Simulation summary

We ran r²SCAN+rVV10 on AgSn2SbSe4 (P2/m) and found that its shear modulus is 23.7 GPa, its Young's modulus is 63.1 GPa, its Poisson ratio is 0.33, its density is 6.53 g/cm³, its hydrostatic bulk modulus is 61.8 GPa and its universal anisotropy index is 1.8.
When Sr5Ti2N6 (C2/c) is calculated with DFT (r2SCAN), the shear modulus is 30.7 GPa, the Young's modulus is 80.8 GPa, the Poisson ratio is 0.31, the density is 4.27 g/cm³, the hydrostatic bulk modulus is 69.4 GPa and the universal anisotropy index is 0.75.
When Mg2 S4 Zr1 (Cmcm) is calculated with DFT (r2SCAN), the shear modulus is 43.9 GPa, the Young's modulus is 111 GPa, the Poisson ratio is 0.27, the density is 3.38 g/cm³, the hydrostatic bulk modulus is 78.9 GPa and the universal anisotropy index is 0.38.
We ran r²SCAN+U on elpasolite Cs2KCeF6 and found that its shear modulus is 14.6 GPa, its Young's modulus is 37.8 GPa, its Poisson ratio is 0.30, its density is 4.12 g/cm³, its hydrostatic bulk modulus is 31.5 GPa and its universal anisotropy index is 1.6.
We ran DFT (r2SCAN) on Ge1 O5 Pb3 (P21) and found that its shear modulus is 25.3 GPa, its Young's modulus is 59.5 GPa, its Poisson ratio is 0.17, its density is 8.28 g/cm³, its hydrostatic bulk modulus is 30.2 GPa and its universal anisotropy index is 0.36.
When cobalt ludwigite (Co3O2(BO3)) is calculated with r²SCAN+U, the shear modulus is 77.4 GPa, the Young's modulus is 204 GPa, the Poisson ratio is 0.32, the density is 5.36 g/cm³, the hydrostatic bulk modulus is 186 GPa and the universal anisotropy index is 1.0.
When TlLuGeS3 (P21/m) is calculated with r²SCAN+rVV10, the shear modulus is 19.6 GPa, the Young's modulus is 49.6 GPa, the Poisson ratio is 0.27, the density is 5.98 g/cm³, the hydrostatic bulk modulus is 34.3 GPa and the universal anisotropy index is 1.1.
We ran r²SCAN+rVV10 on Ba1 Pd1 Te1 (P-6m2) and found that its shear modulus is 28.4 GPa, its Young's modulus is 73.2 GPa, its Poisson ratio is 0.29, its density is 7.12 g/cm³, its hydrostatic bulk modulus is 55.3 GPa and its universal anisotropy index is 0.20.
We ran DFT (r2SCAN) on Ca2 N2 Pt1 (I4/mmm) and found that its shear modulus is 55.8 GPa, its Young's modulus is 140 GPa, its Poisson ratio is 0.25, its density is 6.27 g/cm³, its hydrostatic bulk modulus is 91.0 GPa and its universal anisotropy index is 0.50.
We ran r²SCAN+rVV10 on Ba4Fe2S4I5 (I4/m) and found that its shear modulus is 17.0 GPa, its Young's modulus is 43.1 GPa, its Poisson ratio is 0.27, its density is 4.86 g/cm³, its hydrostatic bulk modulus is 31.1 GPa and its universal anisotropy index is 0.14.
When Mn1 Ni1 O8 P2 (R3) is calculated with r²SCAN+U, the shear modulus is 70.8 GPa, the Young's modulus is 180 GPa, the Poisson ratio is 0.27, the density is 3.69 g/cm³, the hydrostatic bulk modulus is 133 GPa and the universal anisotropy index is 0.00.
When ordered Mg0.25Hg0.75S (P-43m) is calculated with r²SCAN+rVV10, the shear modulus is 14.3 GPa, the Young's modulus is 39.9 GPa, the Poisson ratio is 0.39, the density is 6.32 g/cm³, the hydrostatic bulk modulus is 61.4 GPa and the universal anisotropy index is 1.4.
When Pd3 Si4 Y2 Zn1 (P-4m2) is calculated with DFT (r2SCAN), the shear modulus is 44.6 GPa, the Young's modulus is 120 GPa, the Poisson ratio is 0.35, the density is 6.57 g/cm³, the hydrostatic bulk modulus is 132 GPa and the universal anisotropy index is 0.52.
We ran r²SCAN+rVV10 on CoVSe4 (Cm) and found that its shear modulus is 24.6 GPa, its Young's modulus is 62.8 GPa, its Poisson ratio is 0.28, its density is 6.11 g/cm³, its hydrostatic bulk modulus is 36.4 GPa and its universal anisotropy index is 5.4.
When Sr1 Y8 (Fmmm) is calculated with DFT (r2SCAN), the shear modulus is 17.6 GPa, the Young's modulus is 45.1 GPa, the Poisson ratio is 0.28, the density is 4.18 g/cm³, the hydrostatic bulk modulus is 34.5 GPa and the universal anisotropy index is 2.9.
When ZnSb (zinc monoantimonide) (P21/c) is calculated with r²SCAN+rVV10, the shear modulus is 31.1 GPa, the Young's modulus is 77.4 GPa, the Poisson ratio is 0.24, the density is 6.18 g/cm³, the hydrostatic bulk modulus is 49.3 GPa and the universal anisotropy index is 0.93. In the lab, ZnSb (Pbca) shows a shear modulus of 32.16 GPa (single crystal, 300 K, Hill average of ultrasonic elastic constants), a Young's modulus of 80.6 GPa (single crystal, 300 K, Hill average of ultrasonic elastic constants), a Poisson's ratio of 0.253 (single crystal, 300 K, Hill average of ultrasonic elastic constants), a density of 6.383 g/cm³ and a bulk modulus of 54.8 GPa (roughly, at 300 K, from ultrasonic elastic constants).